Calculated properties

Cd₂Al₇GeAs₈S₂ [Cm] (pair in the far arrangement) was studied in PBEsol (remark: doubtful: the reference from which the result counts may be unsound), where its interaction energy of the pair (negative for attraction) equals -0.007 eV. Within PET-OMat-S (machine-learned potential), PtCo2NiGe4 [Pm] is found to have a bulk modulus of 145 GPa. Within r²SCAN+rVV10, a neutral missing calcium atom in CaCrP₂O₇ [P1̄] (44-atom host supercell) (remark: not the ground state) is found to have a net spin moment of the cell of 14 μB and a largest spin moment on one atom of 3.234 μB. Within PBEsol, Ge₄Sn₃Si₃C₆ [Cm] is found to have a theoretical band gap of 0.00 eV. Within HSE06, In substituting for Pt in Pt2B [P63/mmc] (1 in 16) (remark: doubtful: it includes the strain energy of another functional's geometry) is found to have a substitution energy of -0.49 eV. Cd₂Zn₃S₄Se(100) [Imm2] (7.9 Å thick layer) was studied in LDA (remark: doubtful: it includes the strain energy of another functional's geometry), where its surface energy equals 0.59 J/m2. YScN₂(110) [I4₁/amd] (6.6 Å thick layer) was studied in r²SCAN+D3(BJ)-ATM, where its surface energy equals 2.42 J/m2. Within r2SCAN, CaScB4 [P6/mmm] is found to have a density of states within about 0.2 eV of the Fermi level of 0.194 states/eV per atom. Within r2SCAN, a cadmium-on-mercury substitution (site 2 of 3) in Hg₃Zn₂Se₅ [Cm] (1/9 substitution) is found to have a substitution energy of -1.03 eV. Within HSE06, Ba2In2O5 [C2/m] is found to have a volume of 17.2 Å³/atom. As measured, Ba2In2O5 (Ima2) has a volume of 16.97 Å³/atom (diffraction). Within PBEsol, a silicon-on-germanium substitution in ScFeGe [I4/mmm] (1/10 substitution) is found to have a substitution energy of -0.24 eV. Within LDA, Pt₃Zn₂(101̄1) [R3̄m] (4.8 Å thick layer) is found to have a density of states within about 0.2 eV of the Fermi level of 0.660 states/eV per atom.